Computed values

- cubic B₃Ca₄LiN₆ (Im3̄m, No. 229): r²SCAN+rVV10 calculated widest gap near the Fermi level 2.655 eV, calculated gap between filled and empty levels 2.655 eV
- orthorhombic strontium lutetium oxide (Cmcm, No. 63), In substitutional on Sr (InSr), site fraction 1/4: mBEEF calculated widest gap near the Fermi level 1.603 eV, calculated gap between filled and empty levels 0.560 eV
- orthorhombic Br₄KPdRb (Pmmm, No. 47), Na substitutional on Rb (NaRb), site fraction 1/8: DFT-PBEsol calculated widest gap near the Fermi level 1.217 eV, calculated gap between filled and empty levels 1.217 eV
- rhombohedral Pb₅S₂Te₃ (R3̄m, No. 166): DFT-PBEsol calculated widest gap near the Fermi level 0.427 eV, calculated gap between filled and empty levels 0.427 eV
- TeO3, N substituting for O in a sheet, 1 in 24: HSEsol calculated widest gap near the Fermi level 3.032 eV, calculated gap between filled and empty levels 3.032 eV, net spin moment of the cell 1 μB, largest spin moment on one atom 0.795 μB
- rhombohedral Cd₄S₃Te (R3m, No. 160): HISS calculated widest gap near the Fermi level 1.007 eV, calculated gap between filled and empty levels 1.007 eV
- tetragonal Al₂O₆W (P4₂/mnm, No. 136), Mo substitutional on W (MoW), site fraction 1/4: DFT-r2SCAN calculated widest gap near the Fermi level 1.625 eV, calculated gap between filled and empty levels 1.625 eV
- orthorhombic magnesium germanium nitride (Pna2₁, No. 33), Ir substitutional on Ge (IrGe), site fraction 1/8: DFT-HSE06 (remark: doubtful) calculated widest gap near the Fermi level 1.496 eV [expt.: MgGeN2 (Pna21): band gap = 4.28 eV (film, optical transmittance)]
- cubic SeTe₃Zn₄ (P4̄3m, No. 215): DFT-HSE06 calculated widest gap near the Fermi level 2.036 eV, calculated gap between filled and empty levels 2.036 eV
- Sr3CaO4 (Cmmm), S substituting for O (next to 2 Ca and 4 Sr), 1 in 16: PBE0 calculated widest gap near the Fermi level 5.258 eV, calculated gap between filled and empty levels 5.258 eV
- cubic zinc peroxide (Pa3̄, No. 205): optB88-vdW calculated widest gap near the Fermi level 2.362 eV, calculated gap between filled and empty levels 2.362 eV [expt.: ZnO2 (Pa-3): band gap = 4.6 eV (nanostructure, optical absorption)]
- trigonal Br₆GePb₂ (P3̄1m, No. 162), Sn substitutional on Pb (SnPb), site fraction 1/6: DFT-HSE06 calculated widest gap near the Fermi level 2.921 eV, calculated gap between filled and empty levels 2.921 eV
- InGa3Se3S (R3m), neutral Ga vacancy (next to 1 In and 3 Se), 32-atom cell: HSE06+D3(BJ) calculated widest gap near the Fermi level 1.009 eV, calculated gap between filled and empty levels 0.000 eV
- orthorhombic CN (Pnnm, No. 58), Se substitutional on N (SeN), site fraction 1/32: DFT-HSE06 calculated widest gap near the Fermi level 2.366 eV, calculated gap between filled and empty levels 2.366 eV, net spin moment of the cell 1 μB, largest spin moment on one atom 0.341 μB
- orthorhombic Ca₃F₂Sn (Cmcm, No. 63): DFT-HSE06 calculated widest gap near the Fermi level 1.461 eV, calculated gap between filled and empty levels 1.461 eV
- tetragonal Cd₂Hg₃S₈Zn₃ (P4̄, No. 81), Bi substitutional on Cd (BiCd) (site 1 of 2), site fraction 1/4: PBEsol+D3(BJ) calculated widest gap near the Fermi level 0.761 eV, calculated gap between filled and empty levels 0.000 eV
- trigonal Cd₂SeTe₅Zn₄ (P3m1, No. 156), neutral Te self-interstitial (Teᵢ), 36-atom supercell: DFT-HSE06 calculated widest gap near the Fermi level 1.202 eV, calculated gap between filled and empty levels 1.202 eV
- tetragonal NaRbS (P4/nmm, No. 129), Pb substitutional on Na (PbNa), site fraction 1/8: DD-PBE0 (remark: doubtful: the moment doesn't fit the electron count, so bands are partly filled on this k-mesh) calculated widest gap near the Fermi level 2.501 eV, calculated gap between filled and empty levels 0.000 eV, net spin moment of the cell 0.750 μB, largest spin moment on one atom 0.174 μB
- Tl2BiAsTe4 (P2/m), neutral Tl vacancy (site 2 of 2), 32-atom cell: r²SCAN+rVV10 calculated widest gap near the Fermi level 0.407 eV, calculated gap between filled and empty levels 0.000 eV
- monoclinic F₅OSn₂ (C2/m, No. 12), Ge substitutional on Sn (GeSn) (site 1 of 3), 12.5% Ge substitution: HISS calculated widest gap near the Fermi level 4.318 eV, calculated gap between filled and empty levels 4.318 eV
- orthorhombic Ge₃Si (Pmmn, No. 59), neutral Si vacancy (VSi), 32-atom supercell: DFT-HSE06 calculated widest gap near the Fermi level 0.213 eV, calculated gap between filled and empty levels 0.000 eV
- monoclinic indium niobate, Tl substitutional on In (TlIn), site fraction 1/4: DFT-HSE06 calculated widest gap near the Fermi level 4.137 eV, calculated gap between filled and empty levels 4.137 eV
- InGa6As7 (I-4m2): DFT-HSE06 calculated widest gap near the Fermi level 1.113 eV, calculated gap between filled and empty levels 1.113 eV
- rhombohedral Au₃KNa₂P₂ (R3̄m, No. 166), neutral K antisite on the Au site (KAu), 32-atom supercell: DFT-HSE06 calculated widest gap near the Fermi level 0.546 eV, calculated gap between filled and empty levels 0.546 eV